PBE0 run on RbAg2LuF6 in R3 finished: average volume per atom = 17.8 Å³/atom
r2SCAN run on In3Na8Tl3Zn2 in R3m, no. 160 finished: density = 5.51 g cm⁻³, cohesion energy = 1.71 eV per atom, DOS at E_F = 0.22 per eV per atom
r2SCAN run on CuF3Fr in C2, no. 5 finished: calculated electronic band gap = 1.58 eV
r2SCAN run on CdAl2SnN4 in Pc finished: density = 5.58 g cm⁻³, energy relative to competing phases = 82 meV/atom, cohesion energy = 4.57 eV per atom
r2SCAN run on andreyivanovite (CrFeP), no spin finished: bulk modulus B = 276 GPa
r²SCAN+rVV10 run on mercury(I) sulfate (Hg2SO4) in P2/c, no. 13 finished: density = 7.20 g cm⁻³, energy relative to competing phases = -59 meV/atom, cohesion energy = 3.36 eV per atom
optB86b-vdW run on 2H-niobium disulfide in P6_3/mmc, no. 194 finished: average volume per atom = 19.5 Å³/atom
PBE run on BiO4Rb3 in P2/c, no. 13 finished: density = 5.38 g cm⁻³, energy relative to competing phases = 57 meV/atom, cohesion energy = 3.36 eV per atom
r2SCAN run on Ag3KO2 in R-3m, no. 166 finished: net spin moment = 0.00 Bohr magnetons per atom
r2SCAN run on AgCa2LaSe4 in I4/mmm, no. 139 finished: density = 5.02 g cm⁻³, energy relative to competing phases = 52 meV/atom, cohesion energy = 4.51 eV per atom
TASK run on Sr3Al2Te2O12 in P-4m2 finished: calculated electronic band gap = 2.74 eV
r2SCAN run on CdO5OsSr in C2/c, no. 15 finished: maximal altermagnetic spin-splitting energy = 0.18 eV, average altermagnetic spin splitting = 0.050 eV, energy gain of the most stable altermagnetic configuration over the lowest non-altermagnetic one = 3.4 meV per magnetic atom
r²SCAN+rVV10 run on Pt3RhTe6 in R3m, no. 160 finished: formation energy per atom = -0.42 eV per atom
HSE06 run on Th2N2S in P-3m1 finished: calculated electronic band gap = 2.40 eV
r2SCAN run on O4Rb2Sr in Ibam, no. 72 finished: average volume per atom = 18.4 Å³/atom
r²SCAN+U+rVV10 run on Br6MnNaRu in P312, no. 149 finished: density = 4.47 g cm⁻³
r²SCAN+rVV10 run on Br3I3LaLi3 in P1, no. 1 finished: formation energy per atom = -1.68 eV per atom
r2SCAN run on FeLaMnSi2 in I-4m2, no. 119 finished: formation energy per atom = -0.55 eV per atom
PBE run on LiLa2Co6 in I41/amd finished: net spin moment = 0.69 Bohr magnetons per atom
r2SCAN run on Be3Ni in Fm-3m, no. 225 finished: formation energy per atom = -0.26 eV per atom
r²SCAN+U run on Ca2FeO6Sb in P2_1/m, no. 11 finished: net spin moment = 0.00 Bohr magnetons per atom
r2SCAN run on BaNi(CO3)2 in P-31c finished: net spin moment = 0.00 Bohr magnetons per atom
r2SCAN run on CaKN in P4/nmm, no. 129 finished: net spin moment = 0.00 Bohr magnetons per atom
r2SCAN run on Cl3S4Si2Ti in Pmma, no. 51 finished: net spin moment = 0.00 Bohr magnetons per atom
DD-r²SCANH with spin-orbit coupling run on Br2NiSe6 in P-1, no. 2 finished: calculated electronic band gap = 1.72 eV
r2SCAN run on As4Mo2Ti3 in C2/m, no. 12 finished: net spin moment = 0.00 Bohr magnetons per atom
DD-r²SCANH with spin-orbit coupling run on Rb2ScInCl6 in Fm-3m finished: calculated electronic band gap = 4.55 eV
PBEsol run on HfNiSi in Pnma finished: formation energy per atom = -0.95 eV per atom
r2SCAN run on FeNb2Ni2Ta4 in I4/mcm, no. 140 finished: modulus of elasticity in shear = 67.9 GPa, Young's modulus E = 185 GPa
HSE06 run on CaPdF6 in R-3 finished: average volume per atom = 15.8 Å³/atom; vs experiment: volume 14.18 Å³/atom (diffraction)
PBE run on F7Pb2Sb in C2/c, no. 15 finished: net spin moment = 0.00 Bohr magnetons per atom
r²SCAN+rVV10 run on KNi2P2 in C2/m, no. 12 finished: average volume per atom = 18.5 Å³/atom